With rVV10, we obtain for C6H6F8O6 (space group C2/c) (at 2 GPa) an average volume per atom of 9.2 Å^3/atom. As measured, C6H6F8O6 (C2/c) at ambient pressure has a volume of 11.06 Å³/atom (293 K, diffraction).

Calculations on LiLuNiGe (space group F-43m) with LDA yield an average volume per atom of 13.9 Å^3/atom.

With PBEsol, we obtain for Ca4 Hf3 O10 (space group I4/mmm) an average volume per atom of 13.6 Å^3/atom.

Calculations on In5 N2 Sb3 (space group Cm) with r2SCAN yield an average volume per atom of 25.6 Å^3/atom.

Calculations on In2 Mg1 S2 Se2 (space group C2) with HSE06 yield an average volume per atom of 27.2 Å^3/atom.

With r2SCAN, we obtain for TiGe3 (space group Cmcm) an average volume per atom of 16.8 Å^3/atom.

Calculations on C4H10Cl2N10Zn (space group C2/c) (at 16 GPa) with r2SCAN+rVV10 yield an average volume per atom of 7.6 Å^3/atom. Experimentally, C4H10Cl2N10Zn (C2/c) at ambient pressure has a volume of 11.06 Å³/atom (120 K, diffraction).

With PET-OMAD-S (machine-learned potential), we obtain for Ag1 S1 Sc1 Se1 (space group R3m) an average volume per atom of 19.7 Å^3/atom.

With PBEsol, we obtain for Co2 Ni1 Pd6 (space group Fmmm) an average volume per atom of 13.3 Å^3/atom.

With r2SCAN, we obtain for Hg1 Pb3 Te4 (space group P4/mmm) (at 6 GPa) an average volume per atom of 29.9 Å^3/atom.

With MACE-MPA-0 (machine-learned potential), we obtain for CrFeIr2 (space group Pmmm) (+1% biaxial strain in the (001) plane) an average volume per atom of 13.5 Å^3/atom.

Calculations on LiNbFeSn (space group F-43m) (+1% biaxial strain in the (001) plane) with r2SCAN yield an average volume per atom of 14.5 Å^3/atom.

Calculations on Fe1 Hg2 Se1 Te2 (space group C2/m) with MACE-MPA-0 (machine-learned potential) (remark: doubtful: the cells may differ in a second way, such as a distortion that only some of them made, so their differences needn't come from the stated change) yield an average volume per atom of 26.8 Å^3/atom.

Calculations on Ba2 O5 Sc2 (space group Pbam) (at 6 GPa) with HSE06 yield an average volume per atom of 14.8 Å^3/atom.

With r2SCAN, we obtain for Ta1 Tl2 Zn1 (space group P4/mmm) an average volume per atom of 20.1 Å^3/atom.

Calculations on Be1 S1 Se2 Zn2 (space group Imm2) with r2SCAN yield an average volume per atom of 19.8 Å^3/atom.

Calculations on As1 B2 P1 (space group I-42d) (+1.6% strain applied along the [001] axis) with PBEsol yield an average volume per atom of 12.7 Å^3/atom.

With r2SCAN, we obtain for Au2 Bi1 In1 (space group P4/mmm) an average volume per atom of 24.4 Å^3/atom.

Calculations on P1 Sc2 Se1 (space group Pmmn) with r2SCAN yield an average volume per atom of 19.6 Å^3/atom.

Calculations on Tl2CuNiCl6 (space group P-3m1) with LDA (remark: doubtful) yield an average volume per atom of 21.1 Å^3/atom.

With PET-MAD-S 1.6 (machine-learned potential), we obtain for Mo4 Sc1 W1 (space group C2/m) (-1% strain applied along the [001] axis) an average volume per atom of 16.3 Å^3/atom.

With SCAN, we obtain for Bi1 P1 Sc2 (space group P63/mmc) an average volume per atom of 22.4 Å^3/atom.

Calculations on C2 Ga1 K1 O6 (space group R-3) with r2SCAN yield an average volume per atom of 11.9 Å^3/atom.

Calculations on Br4 Cl2 In2 Pd1 (space group I4/mmm) (-0.5% strain applied along the [001] axis) with PBEsol yield an average volume per atom of 26.5 Å^3/atom.